Simulation summary

formula	symmetry	case	experiment	functional	remark	atomic volume [Å³/atom]
As	Pm3̄m, no. 221	-	As (R-3m): volume 21.53 Å³/atom (diffraction)	DFT (LDA)	-	19.8
Pd₄Co₂Si₃	Amm2, no. 38	-	-	PET-OMat-S (machine-learned potential)	-	13.3
ScLaBiFeO6	R3	-	-	SevenNet-l3i5 (machine-learned potential)	not the ground state	13.3
AlIn3N4	P-6m2	-	-	PBE+D3(BJ)	-	18.5
LiTaO₃	Pnma, no. 62	-	LiTaO3 (R3c): volume 10.57 Å³/atom (293 K, diffraction)	DFT-PBEsol	-	10.2
TiNbRuAl	F4̄3m, no. 216	at 10 gigapascals	-	DFT-PBEsol	-	14.7
rock-salt SnP	Fm-3m	-	-	PET-OMat-S (machine-learned potential)	-	21.9
hexagonal close-packed Re	-	-	volume 14.71 Å³/atom (diffraction)	PET-OMat-S (machine-learned potential)	-	15.0